Computed values

We ran optPBE-vdW on tetragonal Ga6PdLa [P4/mmm, tetragonal] (remark: doubtful) and found that its mean density of states in a window of roughly ±0.2 eV centred on E_F is 0.351 states/eV per atom.
We ran r²SCAN on In3Ga2Bi5 [R3m] and found that its E_form is -0.04 eV/atom.
When tetragonal NbLa2AsO8 [I-4m2, tetragonal] is calculated with r2SCAN+rVV10, the E_form is -3.00 eV/atom.
We ran TASK on cubic PdFr2H6 [Fm-3m, cubic] (under 4 GPa) and found that its theoretical bandgap energy is 4.58 eV.
When tetragonal ZnCdMg2O4 [P-4m2, tetragonal] is calculated with GGA-PBEsol, the polycrystalline shear modulus in the Voigt-Reuss-Hill approximation is 34.17 GPa, the Hill Young's modulus E_H is 93.69 GPa, the elastic modulus C11 is 187.8 GPa, the elastic modulus C12 is 67.49 GPa and the elastic modulus C13 is 110.5 GPa.
We ran DFT-LDA on zinc-blende cupric oxide (+2.4% strain along the [110] axis, no transverse cell relaxation) (remark: without LO-TO splitting) and found that its top zone-centre optical mode is 365 cm⁻¹. As measured, unstrained CuO (monoclinic (tenorite), C2/c) has a highest zone-centre phonon of 625 cm⁻¹ (powder, 300 K, Raman spectroscopy).
We ran DFT-LDA on trigonal Mo2ZrS8 [P-3m1, trigonal] and found that its theoretical direct gap E_g,dir is 0.479 eV.
We ran HISS on tetragonal SnPtPd2 [P4/mmm, tetragonal] (-3% (001) biaxial strain) (remark: doubtful: the average over energy may be far from the value at the Fermi level itself, and can even change the other way) and found that its mean density of states in a window of roughly ±0.2 eV centred on E_F is 0.205 states/eV per atom.
We ran r²SCAN on monoclinic AgBaSi2P3 [P2_1/m, monoclinic] and found that its E_form is -0.53 eV/atom.
When monoclinic InScK2O4 [P2/m, monoclinic] is calculated with vdW-DF-cx, the E_form is -2.33 eV/atom.
We ran r²SCAN on monoclinic AlWS4 [C2/m, monoclinic] and found that its a-axis lattice constant is 11.11 Å, its lattice constant b is 6.769 Å, its c-axis length is 6.109 Å, its density ρ is 4.941 g/cm3, its average nearest-neighbor distance is 2.317 Å and its conventional-cell β is 97.32 degrees.
When Ta2Ag [P4/nmm] is calculated with vdW-DF3-opt2, the E_form is 0.12 eV/atom.
When SrAuSi2P3 [P21/m] is calculated with r²SCAN, the V/N is 22.4 Å^3/atom.
When tetragonal Sn2Ca2SiP [P4mm, tetragonal] is calculated with HSE03, the mean density of states in a window of roughly ±0.2 eV centred on E_F is 0.346 states/eV per atom.
When Cd4SSe2Te [P3m1] is calculated with r²SCAN, the V/N is 29.5 Å^3/atom.
When monoclinic BeCsBrCl2 [Cc, monoclinic] (+2.4% strain along the [100] axis, no transverse cell relaxation) is calculated with GGA-PBEsol, the frequency of the lowest Γ-point optical mode (negative values denote imaginary frequencies) is 35.75 cm⁻¹, the average high-frequency dielectric constant is 2.646 and the n_avg (long-wavelength limit, mean over directions) is 1.627.
When Au4AgIn [C2/m] (+0.8% uniaxial strain along [001]) is calculated with r²SCAN, the frequency of the lowest Γ-point optical mode (negative values denote imaginary frequencies) is 39.87 cm⁻¹.
When tetragonal InZnAgTi [P4mm, tetragonal] is calculated with LAK, the V/N is 18.5 Å^3/atom.
We ran EV93 on Be2RuH6 [Fm-3m] and found that its electron band mass is 0.71 m_0.
We ran GGA-PBEsol on rhombohedral TaLaBa2O6 [R-3, rhombohedral] and found that its frequency of the lowest Γ-point optical mode (negative values denote imaginary frequencies) is 31.66 cm⁻¹.
We ran GGA-PBEsol on tetragonal ordered Mg0.6Cd0.4Se [I-4m2, tetragonal] (same cell size and shape as Mg3Hg2Se5) (remark: without LO-TO splitting) and found that its top zone-centre optical mode is 310 cm⁻¹.
When tetragonal MnAlGe (manganese aluminum germanide) [I4mm, tetragonal] (same cell size and shape as MnAlSi) is calculated with BEEF-vdW (remark: without LO-TO splitting), the top zone-centre optical mode is 430 cm⁻¹.
When TaNiCo4 [F-43m] is calculated with r²SCAN, the theoretical bandgap energy is 0.00 eV.
When NiCuGa2 [I-4m2] is calculated with r²SCAN, the frequency of the lowest Γ-point optical mode (negative values denote imaginary frequencies) is 132.4 cm⁻¹.